First-principles data

Q: What does PBEsol give for a sheet of WMoTe4 (+1.5% uniaxial strain in its plane, at right angles to a shortest lattice vector, other dimensions held)?
A: The ⟨dNN⟩ is 2.709 Å, the distance between the outermost atomic planes is 3.592 Å, the shortest center-to-vertex distance in the W coordination polyhedron is 2.712 Å and the largest W–ligand distance in the first coordination shell is 2.718 Å.

Task: estimate the LDA result for a sheet of ZrPI (+3% biaxial strain in its plane) (remark: doubtful).
Answer: electron affinity (EA) 4.94 eV

Task: estimate the PBE result for HfZrAlN3 (P3m1).
Answer: mean atomic volume 10.9 Å3/atom

Task: estimate the PBEsol+D3 result for a 2D form of AgBP2S6 (+0.75% in-plane biaxial strain) (remark: doubtful: it relaxed to a cell whose proportions differ from the given one's by over 8%).
Answer: VBM depth below vacuum 5.47 eV

Q: What does LDA give for ordered Hf0.5Zr0.5S2 (P-3m1) ((0001) biaxial strain, ε = +1.5%)?
A: The strain-induced change in total energy is 5.049 meV/atom and the ⟨σ∥⟩ (tension positive) is 2.541 GPa.

Task: estimate the PBEsol result for PbGa2H2 (P-3m1).
Answer: mean atomic volume 15.0 Å3/atom

Task: estimate the PBE result for AlNO4 (P63mc).
Answer: enthalpy of formation -0.74 eV/atom

Task: estimate the TPSS result for bcc iron (initial structure: Fmmm) (remark: doubtful: it includes the strain energy of another functional's geometry).
Answer: energy relative to hcp -280.9 meV/atom

Q: What does PBE give for Ga2Al2BP5 (R3m) (-3% uniaxial deformation along [11-20])?
A: The ⟨ε⊥⟩ is 0.691 %.

Task: estimate the PBE result for W2TeO9 (Cmmm).
Answer: elastic Debye temperature θD 579.1 K

Task: estimate the PBEsol result for BaSrNiO3 (Imm2) (remark: doubtful).
Answer: density of electronic states g(E) within roughly 0.2 eV on either side of the Fermi level 0.379 states/eV per atom and spin polarization ratio near the Fermi energy -27.53 %

Q: What does PBE give for CdHg3STe3 (Pmm2) (+0.75% uniaxial strain along [100])?
A: The mean atomic volume is 34.2 Å3/atom.

Q: What does PBE+rVV10L give for ZrNbC2 (P4/mmm) (constrained to the TiNbC2 lattice)?
A: The density of electronic states g(E) within roughly 0.2 eV on either side of the Fermi level is 0.288 states/eV per atom and the mean Fermi velocity ⟨vF⟩ is 6.997 10⁵ m/s.

Task: estimate the PBEsol result for ZrTiH2 (Pmmm) (+1% uniaxial strain along [010]).
Answer: density of electronic states g(E) within roughly 0.2 eV on either side of the Fermi level 0.587 states/eV per atom, mean Fermi velocity ⟨vF⟩ 2.883 10⁵ m/s, strain-induced change in total energy 0.361 meV/atom and uniaxial stress (+ tensile, − compressive) 1.309 GPa

Q: What does r²SCAN give for MnPS3 (C2/m)?
A: The theoretical minimum vertical band gap is 2.200 eV.
As measured, it has a band gap of 3.0 eV.

Q: What does r²SCAN give for Zn2BiCo3O8 (R-3m)?
A: The net spin moment is 0.00 μB per atom.

Task: estimate the PET-MAD-S 1.6 (machine-learned potential) result for ZrSi3Ge4 (Cm).
Answer: compression modulus 79 GPa

Task: estimate the PBE+D3(BJ) result for ordered BiTe0.5Se0.5 (P3m1) (+1.5% uniaxial deformation along [11-20]).
Answer: mean atomic volume 31.3 Å3/atom

Q: What does PBE give for HfTaC2 (Pm) (+3% shear strain between [001] and [010])?
A: The density of electronic states g(E) within roughly 0.4 eV on either side of the Fermi level is 0.254 states/eV per atom, the strain-induced change in total energy is 7.745 meV/atom and the tangential stress is 6.936 GPa.

Q: What does PBEsol give for Pb2ZrTiO6 (PZT 50/50) (I4mm) ((100) biaxial strain, ε = +1%)?
A: The lattice constant c is 8.380 Å, the volumetric mass density is 7.985 g cm⁻³, the ⟨dNN⟩ is 2.050 Å, the shortest center-to-vertex distance in the Ti coordination polyhedron is 1.820 Å, the largest Ti–ligand distance in the first coordination shell is 2.230 Å and the out-of-plane strain normal to (100) is -0.701 %.

Task: estimate the CHGNet 0.3.0 (machine-learned potential) result for Ti3CN2 (P-3m1).
Answer: mean atomic volume 9.8 Å3/atom

Q: What does PBEsol give for sudburyite (palladium antimonide) (remark: without LO-TO splitting)?
A: The highest-frequency Γ mode without LO–TO splitting is 205 cm^-1.

Task: estimate the PBEsol result for Sc8AlInN10 (P4/m) (+1.5% shear, axes [110] and [001]) (remark: doubtful).
Answer: electron effective mass m* 0.36 m_0

Task: estimate the LDA result for Ba2ZrSnO6 (P4/mmm) (remark: doubtful: it includes the strain energy of another functional's geometry).
Answer: enthalpy of formation -3.12 eV/atom